compound  space group  case  experiment  functional  result
YCo  Pm-3m  -  -  r²SCAN  cell volume per atom 19 A^3/atom
Sr2MnSbO6  #87  -  -  HSE06  theoretical smallest valence-to-conduction band separation at the same k-point 2.78 eV; theoretical Eg (with SOC) 1.98 eV
Co3In2S2  #166  -  volume 15.93 Å³/atom (diffraction)  r²SCAN  cell volume per atom 16 A^3/atom
Zr4RhGa  #97  -  -  r²SCAN  ρph(300 K) along the most conductive axis 41.26 μΩ·cm
orthorhombic zinc germanium dinitride  #33  -  -  r²SCAN  formation energy -0.3 eV/atom
HgIn4Te2Se  P2/m  -  -  G₀W₀@r2SCAN  quasiparticle band narrowing at the Fermi energy (G₀W₀ on top of r²SCAN) -1 %; occupied band width W_occ (G0W0 starting from r²SCAN) 8.32 eV; quasiparticle renormalization factor Z at EF from G₀W₀ on top of r²SCAN 0.74
CuInCr4Te8  #216  -  -  r²SCAN  shear modulus of elasticity 26 GPa; modulus of elasticity 67 GPa
LiGdMo2O8  I-4  (100) surface  -  r2SCAN+U  E_surf 0.8 J/m^2
Sc3SeS2  #186  spin-orbit: if heavy  -  r²SCAN  r2SCAN electron-phonon resistivity at 300 K in the lowest-resistivity direction, including any SOC correction 46.83 μΩ·cm; ratio of worst-direction to best-direction resistivity in r2SCAN, after any SOC correction 1.16; ρph(77 K) from Ziman's formula (r2SCAN, with any SOC correction) 7.01 μΩ·cm; phonon-limited TCR at 300 K (r2SCAN, including any SOC correction) 0.372 % per K; electron transport relaxation time τtr at 300 K (Drude model, r2SCAN, incl. any SOC correction) 6.8 fs; plasma energy ħω_p calculated with r2SCAN, including any SOC shift 3.74 eV
Mg2ZnBN3  P63/mmc  -  -  Boltzmann equation in r2SCAN  proportion of κL due to wave-like phonon tunnelling at 300 K (Boltzmann equation, r2SCAN) 0.62 %; max-to-min anisotropy ratio of the phonon thermal conductivity at 300 K from r²SCAN BTE calculations 2.32; lattice contribution to the thermal conductivity along the least conducting axis at 300 K, calculated by solving the BTE with the r²SCAN functional 16.59 W m-1 K-1; average phonon linewidth-to-frequency ratio at 300 K from the Boltzmann transport equation with r2SCAN 0.58 %; lattice thermal conductivity (κxx + κyy + κzz)/3 at 300 K (r2SCAN, BTE) 31.15 W m-1 K-1
ScAgAl2  #123  -  -  r²SCAN  formation energy -0.3 eV/atom
SrAlSiN3  P21  -  -  r2SCAN's bands fitted to HSE06's (with spin-orbit coupling)  energy gap Eg of the band structure used, at the HSE06+SOC level 4.61 eV
MgRh2Sn (2 2 1)  #225  -  -  r²SCAN  E_surf 1.6 J/m^2
In5As3Se3  Pmm2  -  -  Boltzmann equation in r2SCAN+rVV10  proportion of κL due to wave-like phonon tunnelling at 300 K (Boltzmann equation, r2SCAN) 2.87 %; average phonon linewidth-to-frequency ratio at 300 K from the Boltzmann transport equation with r2SCAN 1.41 %; average lattice thermal conductivity at 300 K (r2SCAN+rVV10) 3.25 W m-1 K-1
CsPt2Bi2  #12  -  -  G₀W₀@r2SCAN  inelastic lifetime τ of 2 eV electrons in the G0W0 approximation 5.3 fs; G0W0 electron inelastic mean free path at 2 eV 2.8 nm; G0W0 electron inelastic mean free path at 5 eV 1.58 nm; G0W0 quasiparticle lifetime of holes 2 eV below the Fermi level 7.4 fs; G0W0 hole inelastic mean free path at 2 eV 1.7 nm
GdCuO2  #166  -  -  r²SCAN  volumetric mass density 6.56 g/cm3; formation energy ΔEcp relative to the most competing phases 22 meV/atom; cohesive energy of the solid 5.90 eV/atom
Te2Se  #186  -  -  HSE06  theoretical E_gap 0.8 eV
YPd5Al2  #139  -  -  r2SCAN, from the optical spectrum  Drude plasma frequency 4.08 eV
Ti3InC2 MAX phase  -  -  -  r²SCAN  r2SCAN electron-phonon resistivity at 300 K in the lowest-resistivity direction, including any SOC correction 10.68 μΩ·cm
Mg2ZrO4  #12  -  -  r²SCAN  formation energy -3.2 eV/atom
Sr(SH)I  #186  -  -  r2SCAN+rVV10  total magnetic moment per atom 0.0 μB/atom
ZnNi9O10 (2 -2 1)  #2  -  -  r2SCAN+U  E_surf 1.1 J/m^2
Ba3Ge6O9N4  #143  gap: HSE06, wavelength: 589, thickness: 500  -  an independent-particle absorption spectrum (r2SCAN, shifted to HSE06's gap)  theoretical absorption onset offset E_onset − Eg 0.53 eV; refractive index at a wavelength of 589 nm 1.86; Δn at 589 nm 0.011
Ti5GaSb3  #193  -  -  Ziman's formula (on r2SCAN's electron-phonon coupling, with PBEsol's spin-orbit correction)  phonon-limited TCR at 300 K 0.375 % per K
CsHg2Br4  #1  wavelength: 200, thickness: 2000, diameter: 80, bias: 5, gap: HSE06, bands: semilocal  -  AMSET (on r2SCAN's bands)  μe in the photodiode 5.4 cm2/V·s; hole mobility in the photodiode 0.6 cm2/V·s
AgCd2F5  #63  -  -  r2SCAN0  ion-clamped dielectric constant 2.28; lowest optical phonon frequency at Γ -24 cm⁻¹; highest phonon frequency at Γ with the non-analytical term correction 466 cm⁻¹
cobalt(II) niobate  #136  -  -  r²SCAN  maximum local moment m_max 2.56 Bohr magnetons; spontaneous magnetization 0.00 T; energetic preference for ferromagnetism over the lowest-lying alternative ordering -5 meV per magnetic atom
EuRhIn2  #63  -  -  r²SCAN  attenuation length at a wavelength of 30.4 nm from time-dependent DFT 14.2 nm; attenuation length at a wavelength of 58.4 nm from time-dependent DFT 16.4 nm; TD-DFT reflectivity R at λ = 30.4 nm 0.95 %; TD-DFT reflectivity R at λ = 58.4 nm 1.96 %
cubic trivanadium silicide  -  -  -  r2SCAN, with independent particles  365 nm k value of the film 3.57; optical constant n of the film at a wavelength of 365 nm 2.60
Ba3(BO3)P  #194  -  -  DD-r2SCANH with spin-orbit coupling  theoretical E_gap 2.9 eV
La2ThSe5  #62  -  -  r²SCAN  formation energy -2.3 eV/atom
Cu3Ag (0 0 1)  #129  -  -  r²SCAN  work function Φ 4.3 eV